Compound, Space group, Case, experiment, Theory, Remark, Result
BP, #194, +0.75% biaxial strain in the (0001) plane, "BP (F-43m): smallest direct gap = 4.25 eV (film, photo- and electroreflectance)", HLE17, -, calculated lowest direct bandgap 1.319 eV
ordered GaP₀.₅As₀.₅, #166, -, "GaP0.5As0.5 (alloy, F-43m): smallest direct gap = 2.04 eV (polycrystal, 1e+17 carriers per cm³, 300 K, electroreflectance)", HSE, -, calculated lowest direct bandgap 1.730 eV
Mo-Cr compound Mo₃Cr₅, #123, -, -, GGA-PBEsol, -, density of states within about 0.2 eV of the Fermi energy 0.677 states/eV per atom
Mg-La-Au-Zn compound MgLaAu₂Zn₂, #12, -, -, r²SCAN, -, calculated E_g 0.00 eV
silver bismuth telluride (AgBiTe), #15, -, -, DFT-LDA, doubtful: it relaxed to a cell whose proportions differ from the given one's by over 8%, volume per atom 26.7 A^3/atom
In₂AlP₂As, #8, -, -, GGA-PBEsol, -, calculated E_g 0.88 eV
Xe, #194, at 1.5 GPa, -, PET-OMat-S+D3(BJ) (machine-learned potential), -, c44 3.13 GPa; Poisson's ratio (Hill) 0.343
Sc₄SnSb₂Se, #121, -, -, GGA-PBEsol, -, heat of formation -0.47 eV atom⁻¹
Au-Ag-Ga compound Au₄AgGa, #65, -, -, HSE, -, volume per atom 17.3 A^3/atom
niobium vanadium oxide (Nb₃VO₈), #47, -1.6% uniaxial strain along [100], -, SevenNet-l3i5 (machine-learned potential), -, volume per atom 12.0 A^3/atom
calcium hafnium sulfide (Ca₂HfS₄), #55, on the lattice of Sr2HfS4, -, DFT-LDA, -, electron band mass 0.55 m_0
Mg2CdSnSe4, Pmm2, -, -, MACE-MPA-0 (machine-learned potential), -, volume per atom 23.5 A^3/atom
ErSH, #187, -, -, v2-sregTM, -, total magnetic moment per atom 1.00 μ_B/atom
ordered Cd₀.₅Hg₀.₅Se₀.₂₅Te₀.₇₅, #38, -, -, Stillinger-Weber (force field), -, volume per atom 32.3 A^3/atom
ordered AgAl₀.₅Ga₀.₅Se₂, #82, +1.6% biaxial strain in the (001) plane, -, r²SCAN, -, volume per atom 24.9 A^3/atom
Fe-Pd-Zn compound FePd₂Zn, #139, spins up-up-down-down, -, rVV10, doubtful, relative energy ΔE (FM start = 0) 53.74 meV per Fe atom
ordered In₀.₆Al₀.₄N, #166, -, -, PET-MAD-S 1.6 (machine-learned potential), -, volume per atom 10.8 A^3/atom
Cd₅MgSTe₅, #25, -, -, GW (G₀W₀@HSE06), -, calculated lowest direct bandgap 2.021 eV; median optical transition energy 5.670 eV
C₁₀H₁₅N₃O₈, #1, at 4 GPa, "C10H15N3O8 (P1) at ambient pressure: volume = 8.78 Å³/atom (291 K, diffraction)", r2SCAN+D3(BJ), -, volume per atom 7.3 A^3/atom
barium manganese selenide (Ba₂MnSe₄), #69, -, -, DFT-LDA, not the ground state; doubtful: it includes the strain energy of another functional's geometry, heat of formation -1.34 eV atom⁻¹
orthorhombic Cu₃Ge, -, +2% uniaxial strain along [100], -, PET-MAD-S 1.6 (machine-learned potential), -, ΔE vs. the undeformed cell 1.858 meV/atom; tension-positive uniaxial stress 2.383 GPa
titanium hafnium tantalum silicide (TiHf₂TaSi₄), #47, -, -, r2SCAN+rVV10, doubtful: it includes the strain energy of another functional's geometry, heat of formation -0.41 eV atom⁻¹
Ti-Ta-Al compound TiTa₂Al₂, #127, -, -, r2SCAN+SOC, -, heat of formation -0.25 eV atom⁻¹
Mn2FeIr2CoAl2, P-4m2, -, -, TM, -, density of states within about 0.2 eV of the Fermi energy 0.656 states/eV per atom; spin polarization around the Fermi energy 96.13 %; maximum site-projected spin moment 2.832 μ_B
CsSrCO3F, P-6m2, "-3% biaxial strain in the (11-20) plane, other dimensions held", -, TASK, -, electron band mass 1.39 m_0
Nb₃VSi₂Sn₂, #187, -, -, r²SCAN, -, "mass per unit volume 6.986 g/cm^3; mean nearest-neighbour distance 2.555 angstrom; cell length a 3.626 angstrom; lattice constant c 26.02 angstrom; ⟨d_NN⟩ (V site, 3-fold coordination) 2.398 angstrom"
ordered Cd₀.₈Hg₀.₂O, #12, +2.4% biaxial strain in the (001) plane, -, r²SCAN, -, maximum first-shell Hg–neighbour separation r_max 2.519 angstrom; ε_⊥ (normal to the (001) plane) -2.592 %
C₅H₅Cl₃Ti, #11, at 1.5 GPa, "C5H5Cl3Ti (P21/m) at ambient pressure: volume = 14.71 Å³/atom (296 K, diffraction)", rVV10, -, volume per atom 12.8 A^3/atom
Cd3Zn5S6Te2, P3m1, +1.6% biaxial strain in the (0001) plane, -, HSE, -, calculated lowest direct bandgap 1.229 eV; ΔE vs. the undeformed cell 4.189 meV/atom; average in-plane stress (σ_xx + σ_yy)/2 (tensile > 0) 1.700 GPa
rubidium lead iodide (RbPbI₃), #167, -, -, PET-OMat-S (machine-learned potential), -, heat of formation -1.11 eV atom⁻¹
La-Ru-Pb compound La₃Ru₂Pb₃, #12, -, -, PET-OMat-S (machine-learned potential), -, bulk modulus B 62 GPa
Hg4CdSe2Te3, R3m, -, -, r²SCAN, -, heat of formation -0.29 eV atom⁻¹